{"compound": "RbYS2", "space_group": "R-3m", "system": "-1% (0001) biaxial strain", "method": "HSE06@PBE", "calculated minimum direct band gap [eV]": 3.972}
{"compound": "CaCu5", "space_group": "P6/mmm", "method": "WC", "mean atomic volume [Å^3/atom]": 14.7}
{"compound": "β-KBiS2", "method": "DFT-PBEsol", "calculated bandgap [eV]": 1.40, "experiment": "band gap 1.55 eV (powder, diffuse reflectance)"}
{"compound": "VMoN2", "space_group": "Imm2", "method": "DFT-PBEsol", "room-temperature resistivity [μΩ cm]": 12.4}
{"compound": "NaInO2", "space_group": "R-3m", "method": "SevenNet-0 (machine-learned potential)", "mean atomic volume [Å^3/atom]": 12.9}
{"compound": "zinc-blende AlP", "space_group": "F-43m", "system": "+0.8% biaxial strain in the (110) plane", "method": "DFT (LDA)", "remark": "without LO-TO splitting", "top zone-centre optical mode [cm-1]": 440, "experiment": "unstrained AlP (sphalerite, F-43m): zone-centre TO phonon 439 cm⁻¹ (298 K)"}
{"compound": "ScGaN2", "space_group": "P3m1", "method": "DFT-PBEsol", "density [g/cm3]": 4.646, "nearest-neighbor distance averaged over all atoms [Å]": 1.984, "unit cell dimension a [Å]": 3.358, "c [Å]": 5.222, "average of the 4 shortest interatomic distances from the Ga site [Å]": 1.996}
{"compound": "CdZnS2", "space_group": "P-4m2", "method": "DFT-PBEsol", "hole effective mass mh* harmonically averaged over directions [mₑ]": 0.311}